[DFT (PBEsol)] Cs3BrI2 (space group I4/mmm), (001) plane strained biaxially by -2.25%, remaining dimensions unchanged: energy relative to the unstrained cell = 5.473 meV/atom, mean in-plane stress, positive in tension = -0.770 GPa
[MACE-MPA-0 (machine-learned potential)] cubic CuRh2O4, (001) plane strained biaxially by +1%, remaining dimensions unchanged: energy relative to the unstrained cell = 1.989 meV/atom, mean in-plane stress, positive in tension = 2.757 GPa
[HSE03] K2TaNbO6 (space group P4/mmm): theoretical smallest direct gap = 3.006 eV
[DFT (PBEsol)] Fe6PtCu (space group P4/mmm), on the lattice of Fe6PtAu: density of states within about 0.2 eV of the Fermi level = 1.072 states/eV per atom, spin polarisation near the Fermi level = -63.41 %, largest spin moment on one atom = 2.740 μB
[SevenNet-l3i5 (machine-learned potential)] ThPd2Si2 (space group I4/mmm), +0.8% (001) biaxial strain: energy relative to the unstrained cell = 1.110 meV/atom, mean in-plane stress, positive in tension = 1.206 GPa
[DFT (r2SCAN)] SnPtS2Se2, ultrathin sheet, uniaxially strained in-plane by +0.5%, normal to a shortest lattice vector (remark: doubtful): ionization energy = 5.73 eV
[DFT (PBEsol)] cotunnite (lead chloride), +3.6% (010) biaxial strain (remark: doubtful: the k-points may have missed a band edge, or a crossing of bands): mean electron mass = 0.97 m_e
[DFT (r2SCAN)] Al3P2As (space group I-4m2): theoretical band gap = 1.83 eV
[SCAN] SrHfCO (space group P3m1): theoretical band gap = 1.80 eV
[DFT (PBE)] ordered SnSe1.25S0.75 (space group Cm), ε_[100] = -0.5%, uniaxial: mean electron mass = 0.33 m_e
[PET-OMat-S (machine-learned potential)] VSSe, sheet, +1% biaxial strain in its plane (remark: without LO-TO splitting): top optical phonon = 373 cm-1
[PET-MAD-S 1.6 (machine-learned potential)] HAlO2 (space group Pmn21): volume = 7.1 Å³/atom; vs measured: volume 7.05 Å³/atom (diffraction)
[LAK] Ruddlesden-Popper Sr2TiO4 (space group I4/mmm), +2% biaxial strain in the (110) plane: energy relative to the unstrained cell = 8.755 meV/atom, mean in-plane stress, positive in tension = 5.191 GPa
[PBE+D3(BJ)] HfZrTi2S8 (space group P3m1), +4.5% biaxial strain in the (0001) plane, other dimensions held: energy relative to the unstrained cell = 37.39 meV/atom, mean in-plane stress, positive in tension = 6.457 GPa
[PBE+SOC] GaIn3N4 (space group P3m1): volume = 15.3 Å³/atom
[PW91] Mn2AlB2 MAB phase (space group Cmmm): density of states within about 0.2 eV of the Fermi level = 0.568 states/eV per atom, spin polarisation near the Fermi level = 19.21 %, largest spin moment on one atom = 0.298 μB; vs measured: ordered moment 0.71 μB (for Mn, 1.6 K, neutron powder diffraction)